CsGeH3 in R3m, no. 160 / PBEsol / cell volume per atom: 18.3 Å^3/atom
WSi5C6 in P3m1 / vdW-DF3-opt1 / enthalpy of formation: -0.09 eV/atom
TiTe2 in P6_3mc, no. 186, biaxially strained by +4.5% in the (0001) plane / LDA / electronic DOS in a window of about ±0.2 eV centered on the Fermi energy: 0.543 states/eV per atom / strain energy: 29.95 meV atom⁻¹ / avg. in-plane stress (+ = tension): 3.841 GPa
NbWO5 in Amm2, no. 38 / PET-MAD-S 1.6 (machine-learned potential) / incompressibility: 193 GPa
CsPbI3 in Cmcm / RS-DDH / calculated E_gap: 3.71 eV
LaAgZn2 in R-3m / HSE06 (remark: doubtful: it includes the strain energy of another functional's geometry) / enthalpy of formation: -0.25 eV/atom
antiferrodistortive SrTiO3, strained +2.4% in shear between [110] and [001] / r2SCAN / lowest Γ-point phonon frequency excluding acoustic modes (imaginary reported as negative): -101.2 cm⁻¹
LuRhPt in Imma, no. 74 / MACE-MPA-0 (machine-learned potential) / cell volume per atom: 18.1 Å^3/atom
monoclinic Cu2SiS3 / GLLB-SC / calculated lowest direct band-gap energy E_dir: 2.845 eV; vs measured: band gap = 2.56 eV (powder)
ordered Mg0.5Zn0.5O in I4_1/amd, no. 141, external pressure of 2.5 GPa / r2SCAN / mean phonon thermal conductivity κph at a temperature of 300 K: 18.64 W/m·K / lattice thermal conductivity perpendicular to the c axis at room temperature: 19.28 W/m·K / lattice contribution to the c-axis thermal conductivity at room temperature: 17.36 W/m·K / directionally averaged lattice thermal conductivity at room temperature without isotope scattering: 18.94 W/m·K
PbBi2TiO6 in R3, no. 146, constrained to the PbBi2ZrO6 lattice / PBEsol / lowest Γ-point phonon frequency excluding acoustic modes (imaginary reported as negative): 67.32 cm⁻¹
Heusler MnCo2Ge, +1.6% axial strain in the [111] direction / MACE-MPA-0 (machine-learned potential) / lowest Γ-point phonon frequency excluding acoustic modes (imaginary reported as negative): 194.2 cm⁻¹
TiRhAg2 in I4/mmm, at 4.5 GPa / HISS / calculated E_gap: 0.00 eV
Ca2Pd2Si in Immm, no. 71 / PET-OMAD-S (machine-learned potential) / cell volume per atom: 20.3 Å^3/atom
Zn4SbPN6 in Cm, no. 8 / mBJ / hole eff. mass (directional harmonic avg.): 1.052 m_e
BeAg2SiS4 in I-4 / PBEsol / n_avg (long-wavelength limit, mean over directions): 2.614 / Δn (ne − no): -0.102